DFT results

compound	symmetry	case	method	theoretical smallest direct gap [eV]	experimental value
CdSO4	Cmcm	-	DFT-r2SCAN	4.373	-
Li2TiF6	P4_2/mnm	under biaxial strain of -3% in the (001) plane	DFT-HSE06	6.689	-
HfPbSi2O8	Imm2	at 5 GPa	revPBE	1.456	-
cubic ZrO2	-	at 2.5 GPa	GW (G0W0@LDA)	5.268	ZrO2 (monoclinic, P21/c) at ambient pressure: smallest direct gap 5.3 eV (electron energy loss spectroscopy)
Pb2HfSnO6	P4/m	under biaxial strain of -2.25% in the (001) plane	DFT-PBEsol	2.101	-
Al6PAs2Sb3	P3m1	-	HSE03	0.992	-
In3GaSe3S	P3m1	+1.5% biaxial strain in the (0001) plane	PBE+D3(BJ)	0.214	-
Sr2Cl2BrI	R3m	under biaxial strain of +2.4% in the (0001) plane	HSE06@PBE	5.315	-
SrCaTiSnO6	Pmmm	at 5 GPa	rSCAN	3.522	-
GeSi2	C2/m	+1.2% uniaxial strain along [100]	optB86b-vdW	1.039	-
thortveitite-type Mg2As2O7	-	+2% biaxial (001) strain at constant perpendicular cell length	DFT-PBE	2.857	-
polar orthorhombic HfO2	Pca2_1	-	HSE06@PBE	6.554	HfO2 (phase not stated): smallest direct gap 5.9 eV
zincblende SnC	F-43m	at 4 GPa	DFT-PBE	0.827	-
CuAu-ordered InGaP2	P-4m2	+2% biaxial strain in the (001) plane	GW (G0W0@PBE)	1.186	unstrained Ga0.5In0.5P (alloy, F-43m): band gap 1.9 eV (298 K, direct, random alloy (disordered Ga/In))
Hf2ZrGeO8	Pmm2	-	RPBE	1.201	-
YAlP2	P3m1	with the lattice vectors of InAlP2	HSE03	2.109	-